Simulation summary

C15 NaAu2
functional: DFT (LDA)
remark: without LO-TO splitting
highest Γ-point phonon frequency: 226 cm-1

rock-salt KBr (Fm-3m)
functional: DFT-PBEsol
remark: without LO-TO splitting
highest Γ-point phonon frequency: 115 cm-1
lab value: KBr (Fm-3m): highest zone-centre phonon = 115 cm⁻¹ (film, far-infrared transmission)

tetragonal TiAlN2 (titanium aluminum nitride) (P-4m2, tetragonal)
functional: DFT-PBE
remark: without LO-TO splitting
highest Γ-point phonon frequency: 644 cm-1

rock-salt HfC (Fm-3m, cubic), at a pressure of 12 GPa
functional: DFT-PBE
remark: without LO-TO splitting
highest Γ-point phonon frequency: 469 cm-1

3R-CuInO2, at a pressure of 6 GPa
functional: DFT-PBEsol
remark: without LO-TO splitting
highest Γ-point phonon frequency: 697 cm-1
lab value: CuInO2 (3-layer polytype, R-3m) at ambient pressure: highest zone-centre phonon = 678 cm⁻¹ (powder, Raman)

trigonal BaMg2P2 (barium magnesium phosphide) (P-3m1, trigonal)
functional: PET-OMAD-S (machine-learned potential)
remark: without LO-TO splitting
highest Γ-point phonon frequency: 292 cm-1

cubic Cs2AgYCl6 (cesium silver yttrium chloride) (Fm-3m, cubic)
functional: DFT-PBEsol
remark: without LO-TO splitting
highest Γ-point phonon frequency: 295 cm-1

In3AlP4 (P-4m2)
functional: PET-OMAD-S (machine-learned potential)
remark: without LO-TO splitting
highest Γ-point phonon frequency: 406 cm-1

hcp Cd, at a pressure of 2 GPa
functional: DFT-PBEsol
remark: without LO-TO splitting
highest Γ-point phonon frequency: 105 cm-1

tetragonal AlB2P2As (I-4m2, tetragonal)
functional: r2SCAN+D4
remark: without LO-TO splitting
highest Γ-point phonon frequency: 710 cm-1

CsCl-type CoGa
functional: DFT-PBEsol
remark: without LO-TO splitting
highest Γ-point phonon frequency: 245 cm-1

rhombohedral CaGeN2 (R-3m, rhombohedral)
functional: PET-MAD-S 1.6 (machine-learned potential)
remark: without LO-TO splitting
highest Γ-point phonon frequency: 981 cm-1